First-principles data

r2SCAN gives BaTi2AlO6 [Cm] a lattice constant a of 9.153 Å, a lattice constant b of 5.615 Å, a lattice constant c of 5.312 Å, a density of 5.299 g/cm³, a mean distance to the nearest neighbour of 1.977 Å and a β of the conventional cell of 125.2 °.
r2SCAN predicts that Ba$_{3}$Nb$_{2}$O$_{9}$Sr [P$\bar{3}$m1] (under uniaxial strain of -1.2% in the [11$\bar{2}$0] direction) has a lattice constant a of 5.952 Å, a lattice constant c of 7.700 Å, a density of 5.874 g/cm³, a mean distance to the nearest neighbour of 2.169 Å, a shortest distance from Nb to its first shell of neighbours of 1.891 Å and a longest distance from Nb to its first shell of neighbours of 1.897 Å.
PBEsol predicts that Ni$_{2}$Np [R$\bar{3}$m] (under uniaxial strain of +0.5% in the [0001] direction) has a lattice constant a of 4.861 Å, a lattice constant c of 12.19 Å, a density of 14.16 g/cm³, a mean distance to the nearest neighbour of 2.570 Å, a shortest distance from Ni to its first shell of neighbours of 2.430 Å and a longest distance from Ni to its first shell of neighbours of 2.469 Å.
r2SCAN gives Pd$_{2}$V [Immm] ((010) plane strained biaxially by -2%) a lattice constant a of 2.666 Å, a lattice constant b of 3.874 Å, a lattice constant c of 8.090 Å, a density of 10.49 g/cm³, a mean distance to the nearest neighbour of 2.661 Å and a shortest distance from Pd to its first shell of neighbours of 2.659 Å. When Pd2V (Immm) is measured, a = 2.75, b = 3.751, c = 8.25 Å (diffraction, on the paper's own axes).
HSE06 gives chalcopyrite CuGaTe$_{2}$ (under uniaxial strain of +0.5% in the [110] direction) a lattice constant a of 6.078 Å, a lattice constant c of 12.00 Å, a density of 5.821 g/cm³, a mean distance to the nearest neighbour of 2.608 Å, a shortest distance from Te to its first shell of neighbours of 2.596 Å and a longest distance from Te to its first shell of neighbours of 2.645 Å. In experiments on unstrained CuGaTe2 (chalcopyrite, I-42d), a = 6.013, c = 11.92 Å and the density is 5.99 g/cm³.
r2SCAN gives Cl$_{5}$CuFr$_{2}$ [P4/mmm] a lattice constant a of 7.300 Å, a lattice constant c of 5.148 Å, a density of 4.157 g/cm³, a mean distance to the nearest neighbour of 2.664 Å, a shortest distance from Cl to its first shell of neighbours of 2.287 Å and a longest distance from Cl to its first shell of neighbours of 2.574 Å.
r2SCAN gives HfTi3Se8 [C2/m] (+0.75% biaxial strain in the (001) plane) a lattice constant a of 11.68 Å, a lattice constant b of 7.321 Å, a lattice constant c of 6.439 Å, a density of 5.755 g/cm³, a mean distance to the nearest neighbour of 2.528 Å and a shortest distance from Se to its first shell of neighbours of 2.517 Å.
HSE06+D3 gives As2SO2 [C2] a lattice constant a of 9.996 Å, a lattice constant b of 4.465 Å, a lattice constant c of 5.053 Å, a density of 3.498 g/cm³, a mean distance to the nearest neighbour of 1.887 Å and a β of the conventional cell of 115.8 °.
r²SCAN+D3(BJ) gives HfS$_{4}$Se$_{6}$Sn$_{4}$ [P3m1] ((0001) plane strained biaxially by -1%) a lattice constant a of 3.710 Å, a lattice constant c of 30.76 Å, a density of 5.686 g/cm³, a mean distance to the nearest neighbour of 2.629 Å, a shortest distance from Se to its first shell of neighbours of 2.668 Å and a longest distance from Se to its first shell of neighbours of 2.680 Å.
PBEsol predicts that rutile O$_{2}$V [P4$_{2}$/mnm] has a lattice constant a of 4.540 Å, a lattice constant c of 2.807 Å, a density of 4.762 g/cm³ and a mean distance to the nearest neighbour of 1.907 Å. When it is measured, a = 4.53, c = 2.869 Å (rutile, high-temperature tetragonal phase) and the density is 4.65 g/cm³ (tetragonal, theoretical density).
r2SCAN gives Pd2NiSi4 [C2/m] (+0.8% uniaxial strain along [100]) a lattice constant a of 6.481 Å, a lattice constant b of 3.695 Å, a lattice constant c of 8.922 Å, a density of 6.144 g/cm³, a mean distance to the nearest neighbour of 2.393 Å and a shortest distance from Si to its first shell of neighbours of 2.330 Å.
r²SCAN+D3(BJ) gives CO$_{2}$ [P4$_{2}$/mnm] (1.5 GPa) (remark: doubtful) a lattice constant a of 4.061 Å.